First-principles data

Compound & Space group & Theory & Bulk modulus K [GPa] & experimental value \\
\hline
Ba₃TiN₃ & P6₃/m, #176 & DFT-r2SCAN & 30 & - \\
sinhalite (MgAlBO₄) & - & r2SCAN+rVV10 & 184 & - \\
WO3 & Fd-3m & r2SCAN+U & 138 & WO3 (P21/c): bulk modulus 27 GPa \\
TaNb3N4 & P63/mmc & DFT-r2SCAN & 341 & - \\
Heusler Co₂TiAl & - & DFT-PBEsol & 199 & - \\
Mn2FeGe & P4/mmm & DFT-r2SCAN & 108 & - \\
MgVO₂ & P4/mmm, #123 & r2SCAN+U & 177 & - \\
Mn3TeCl10 & Pnn2 & r2SCAN+rVV10 & 33 & - \\
Mg₈GeSi₃O₁₆ & Cm, #8 & DFT-r2SCAN & 169 & - \\
ZrTiCr₂Ge₂ & P2₁/m, #11 & DFT-r2SCAN & 118 & - \\
NiP₂O₆ & C2/c, #15 & r2SCAN+U & 77 & - \\
Li₄Ca₂MgSi₂N₆ & C2/m, #12 & DFT-r2SCAN & 109 & - \\
LiMgZnCoMn2O8 & P43 & r2SCAN+U & 166 & - \\
Sc₂Mn₃Fe & P6₃/mmc, #194 & DFT-PBEsol & 180 & - \\
low-cristobalite AlPO4 & C2221 & DFT-r2SCAN & 12 & AlPO4 (berlinite, P3121): bulk modulus 29.3 GPa (298 K, adiabatic, constant electric field) \\
PBr₅ & F4̄3m, #216 & DFT-r2SCAN & 7 & - \\
BiFe2SbO6 & R3 & r2SCAN+U & 71 & - \\
HgBeTe2 & P42/m & r2SCAN+rVV10 & 12 & - \\
Be₄NiO₅ & Pmn2₁, #31 & r2SCAN+U & 211 & - \\
α-As2Te3 & C2/m & r2SCAN+rVV10 & 26 & bulk modulus 24 GPa (powder, high-pressure X-ray diffraction) \\
LiAsF₆ & R3̄, #148 & r2SCAN+rVV10 & 29 & - \\
rock-salt ScP & Fm-3m & r2SCAN+rVV10 & 105 & - \\
Mg₇Si₂Sb₂ & Cmm2, #35 & DFT-r2SCAN & 46 & - \\
Co₅Al & Cmmm, #65 & DFT-r2SCAN & 187 & - \\
TiV₂O₄ & Fd3̄m, #227 & DFT-r2SCAN & 188 & - \\
Li₂Fe₃N₃ & Cm, #8 & DFT-r2SCAN & 126 & - \\
NiMo₆Te₆ & C2/m, #12 & r2SCAN+rVV10 & 41 & - \\
MnFe₃O₂(PO₄)₂ & C2, #5 & r2SCAN+U & 151 & - \\
Ta₁₅MnC₁₆ & Im3̄m, #229 & DFT-r2SCAN & 319 & - \\
Fe7Co3Al10 & P4/mmm & DFT-r2SCAN & 147 & - \\
Fe₂RhPdAl₄ & R3̄m, #166 & r2SCAN+rVV10 & 141 & - \\
SiO₂ & C2/m, #12 & DFT-r2SCAN & 165 & SiO2 (amorphous, fused silica): bulk modulus 37 GPa (298 K, adiabatic) \\